Simulation summary

Within DD-r2SCANH, Li2CaO2 (No. 164) is found to have a calculated band gap of 7.7 eV.
NaLi3O2 (No. 224) was studied in hybrid DFT (HSE06), where its calculated band gap equals 5.4 eV.
Within DFT (r2SCAN), KSrBi2O6 (No. 146) is found to have a calculated band gap of 0.0 eV.
MgPdAuIn (No. 129) was studied in DFT-PBE, where its calculated band gap equals 0.0 eV.
PaAs (Fm-3m) was studied in DFT (r2SCAN), where its calculated band gap equals 0.0 eV.
As measured, PbCl2 (Pnma) has a band gap of 4.86 eV (probably a direct gap, at an unstated temperature, from optical spectra, on microcrystals embedded in NaCl). Within r2SCAN+rVV10, cotunnite (PbCl2) (Pnma) is found to have a calculated band gap of 4.2 eV.
lucabindiite (KAs4O6Cl) was studied in vdW-DF3-opt2, where its calculated band gap equals 3.3 eV.
Ba2Ru2HgAs2 (P21/m) was studied in hybrid DFT (HSE06), where its calculated band gap equals 0.0 eV.
Within hybrid DFT (HSE06), KNbB2O6 (Cc) is found to have a calculated band gap of 5.0 eV.
Within hybrid DFT (HSE06), LiTl3Cl6 (No. 148) is found to have a calculated band gap of 2.7 eV.
Within DFT (r2SCAN), Nb4FeP (P4/mcc) is found to have a calculated band gap of 0.0 eV.
As measured, B6P (R-3m) has a band gap of 3.4 eV (rhombohedral, 298 K, indirect). Within GW (G₀W₀@r2SCAN), B6P (R-3m) is found to have a calculated band gap of 3.4 eV.
Within GW (G₀W₀@r2SCAN), cubic perovskite cesium magnesium fluoride is found to have a calculated band gap of 11.4 eV.
In experiments on TaON (phase not stated), the band gap is 2.4 eV (n-type). Within DFT (r2SCAN), TaON (tantalum oxynitride) (No. 198) is found to have a calculated band gap of 1.9 eV.
SnSiO4 (No. 63) was studied in hybrid DFT (HSE06), where its calculated band gap equals 3.7 eV.
SrPd5 (No. 191) was studied in DFT (r2SCAN), where its calculated band gap equals 0.0 eV.